Calculated properties

optB86b-vdW gives IrNi<sub>2</sub>Si<sub>6</sub> (Immm, No. 71) (at the lattice parameters of CoNi<sub>2</sub>Si<sub>6</sub>) a calculated band gap of 0.00 eV. MACE-MPA-0 (machine-learned potential) gives CaZrNi6Si4 (P6/mmm) a formation energy of -0.62 eV/atom. MACE-MPA-0 (machine-learned potential) gives Ag<sub>2</sub>CoSn (Fm-3m, No. 225) a formation energy of 0.34 eV/atom. LDA predicts that ScInAl2N4 (I-4) (-3% biaxial strain in the (001) plane) has a volume of 11.9 Å³/atom. GGA-PBE predicts that MnFe2Si (R-3m) (+0.75% biaxial strain in the (11-20) plane) (remark: doubtful) has a volume of 11.0 Å³/atom. Experiment gives unstrained MnFe2Si (Fm-3m) a volume of 10.92 Å³/atom (diffraction). MACE-MPA-0 (machine-learned potential) gives FeCoPt<sub>2</sub> (I-4m2, No. 119) a lowest optical phonon at the zone centre (negative if imaginary) of 120.1 cm⁻¹. SevenNet-l3i5 (machine-learned potential) gives ordered W<sub>0.5</sub>Mo<sub>0.5</sub>O<sub>3</sub> (Pmm2, No. 25) a volume of 14.6 Å³/atom. PET-OMAD-S (machine-learned potential) predicts that TiVGe4 (F222) (-2.4% biaxial strain in the (001) plane) has an energy relative to the unstrained cell of 13.62 meV/atom and a mean in-plane stress, positive in tension of -6.460 GPa. MACE-MPA-0 (machine-learned potential) predicts that chalcopyrite BeSiN<sub>2</sub> (I-42d, No. 122) (under uniaxial strain of -0.8% in the [001] direction) has a volume of 8.4 Å³/atom. As measured, unstrained BeSiN2 (Pna21) has a volume of 8.36 Å³/atom (diffraction). vdW-DF-C09 predicts that cubic perovskite PbSnO<sub>3</sub> (Pm-3m, No. 221) (under uniaxial strain of +2% in the [001] direction) has an electron effective mass of 0.22 m_e. MACE-MPA-0+D3(BJ) (machine-learned potential) gives ordered LuGa<sub>0.5</sub>Al<sub>0.5</sub>O<sub>3</sub> (P-6m2, No. 187) (remark: without LO-TO splitting) a highest zone-center phonon of 784 cm-1. r²SCAN gives a sheet of CdBi<sub>2</sub>Te<sub>4</sub> a mean distance to the nearest neighbour of 3.049 Å, a height between the outermost atoms of 10.92 Å, a lattice constant a of 4.399 Å and a mean distance from the Cd site to its 6 nearest neighbours of 3.044 Å. PET-OMat-S (machine-learned potential) gives SnGeTe2 (P4/mmm) (+1% biaxial strain in the (100) plane) a lowest optical phonon at the zone centre (negative if imaginary) of -107.8 cm⁻¹. PBE+U predicts that Eu2OsFe3 (P63/mmc) has a largest spin moment on one atom of 6.760 μB. GGA-PBE predicts that PtAu (R-3m, No. 166) has a bulk modulus of 192 GPa. LDA predicts that W<sub>2</sub>N (I4<sub>1</sub>/amd, No. 141) has a formation energy of -0.38 eV/atom. In experiments on W2N (Fm-3m), the formation enthalpy is -17.2 kcal/mol (298 K). GGA-PBEsol gives ordered Sc<sub>0.5</sub>In<sub>0.25</sub>Al<sub>0.25</sub>N (Cmmm, No. 65) a calculated band gap of 0.88 eV. optB88-vdW predicts that Mn<sub>2</sub>AsP<sub>2</sub> (P6<sub>3</sub>/mmc, No. 194) (+2.25% equibiaxial strain in (11-20)) has a calculated band gap of 0.00 eV. r²SCAN predicts that Ce2Co2AlAs (P4mm) has a magnetic moment of 0.41 μB/atom. r²SCAN+rVV10 gives InB4Sb5 (R3m) (remark: doubtful) a density of states within about 0.2 eV of the Fermi level of 0.228 states/eV per atom. GGA-PBE predicts that GeSc<sub>2</sub>S<sub>2</sub>Te<sub>2</sub> (I-4m2, No. 119) has a volume of 24.9 Å³/atom. GGA-PBEsol gives In<sub>2</sub>GaSb<sub>3</sub> (P3m1, No. 156) (remark: doubtful) a density of states within about 0.2 eV of the Fermi level of 0.038 states/eV per atom. PBE+D3(BJ) gives CsSb<sub>2</sub>Se<sub>4</sub> (P-1, No. 2) (+1% equibiaxial strain in (001)) a volume of 30.8 Å³/atom. PW91 predicts that ordered In<sub>0.5</sub>Ga<sub>0.5</sub>Te (P4/mmm, No. 123) has a volume of 29.1 Å³/atom. MACE-MPA-0 (machine-learned potential) gives ordered W<sub>0.75</sub>Mo<sub>0.25</sub>C (Imm2, No. 44) (under uniaxial strain of -0.75% in the [100] direction) an energy relative to the unstrained cell of 1.112 meV/atom and a uniaxial stress, positive in tension of -4.646 GPa. MACE-MPA-0 (machine-learned potential) gives ZrGeO<sub>4</sub> (Cmmm, No. 65) a shear modulus (Hill average) of 96.32 GPa, a Young's modulus (Hill average) of 248.3 GPa, a Poisson's ratio (Hill average) of 0.289, a longitudinal speed of sound in a polycrystal of 7.706 km/s, a transverse speed of sound in a polycrystal of 4.197 km/s and an elastic Debye temperature of 616.9 K. AM05 gives elpasolite Cs<sub>2</sub>LiYCl<sub>6</sub> a lowest optical phonon at the zone centre (negative if imaginary) of 38.95 cm⁻¹. GGA-PBE gives tetragonal perovskite PbTiO<sub>3</sub> (remark: doubtful: it relaxed to a cell whose proportions differ from the given one's by over 8%) a calculated smallest direct gap of 2.872 eV. revPBE gives ordered ZnS<sub>0.25</sub>Se<sub>0.5</sub>Te<sub>0.25</sub> (P3m1, No. 156) (+2.4% biaxial strain parallel to (0001), zero out-of-plane strain) an electron effective mass of 0.11 m_e. GGA-PBE gives Fe<sub>3</sub>Co<sub>6</sub>GeSi<sub>2</sub> (P-3m1, No. 164) a magnetic moment of 1.38 μB/atom. GGA-PBEsol predicts that ordered Cs<sub>0.5</sub>K<sub>0.5</sub>SnCl<sub>3</sub> (P4/mmm, No. 123) (at the lattice parameters of CsRbSn<sub>2</sub>Cl<sub>6</sub>) has a hole mass (harmonic mean over directions) of 0.061 m_e. PBE0@PBE gives a sheet of ordered Hf<sub>0.5</sub>Zr<sub>0.5</sub>Se<sub>2</sub> an electron affinity of 4.43 eV.